In experiments on ZrNiSn (F-43m), the thermal conductivity is 8.8 W/(m K) (300 K). At the Boltzmann equation in r2SCAN level, half-Heusler ZrNiSn [F-43m] shows an off-diagonal fraction κ_OD/κ_L at 300 K (BTE, r2SCAN) of 0.68 %, a max-to-min anisotropy ratio of the phonon thermal conductivity at 300 K from r²SCAN BTE calculations of 1.00, a lattice contribution to the thermal conductivity along the least conducting axis at 300 K, calculated by solving the BTE with the r²SCAN functional of 17.89 W m-1 K-1, a mean phonon Γ/ω at 300 K (r2SCAN BTE) of 0.53 %, an average lattice thermal conductivity at 300 K from the Boltzmann transport equation with r2SCAN of 17.89 W m-1 K-1 and a r2SCAN orientationally averaged lattice thermal conductivity κ_lat for 20 nm grains at 300 K of 6.09 W m-1 K-1.
In the lab, SiC (hexagonal (4H/6H)) shows a thermal conductivity of 500 W/(m K). According to Boltzmann equation in r2SCAN, 27R-SiC [R3m, No. 160] has an off-diagonal fraction κ_OD/κ_L at 300 K (BTE, r2SCAN) of 0.38 %, a max-to-min anisotropy ratio of the phonon thermal conductivity at 300 K from r²SCAN BTE calculations of 1.32, a lattice contribution to the thermal conductivity along the least conducting axis at 300 K, calculated by solving the BTE with the r²SCAN functional of 302.85 W m-1 K-1, a mean phonon Γ/ω at 300 K (r2SCAN BTE) of 0.13 % and a directionally averaged lattice contribution to the thermal conductivity at 300 K (DFT, r2SCAN) of 366.9 W m-1 K-1.
According to Boltzmann equation in r2SCAN, tetragonal TlYTe₄ [P4/nbm, No. 125] has an off-diagonal fraction κ_OD/κ_L at 300 K (BTE, r2SCAN) of 14.51 %, a max-to-min anisotropy ratio of the phonon thermal conductivity at 300 K from r²SCAN BTE calculations of 3.10, a lattice contribution to the thermal conductivity along the least conducting axis at 300 K, calculated by solving the BTE with the r²SCAN functional of 0.25 W m-1 K-1, a mean phonon Γ/ω at 300 K (r2SCAN BTE) of 4.17 % and a directionally averaged lattice contribution to the thermal conductivity at 300 K (DFT, r2SCAN) of 0.60 W m-1 K-1.
According to Boltzmann equation in r2SCAN, monoclinic TlMn₂Se₄ [P2/m, No. 10] has an off-diagonal fraction κ_OD/κ_L at 300 K (BTE, r2SCAN) of 12.26 % and a mean phonon Γ/ω at 300 K (r2SCAN BTE) of 4.72 %.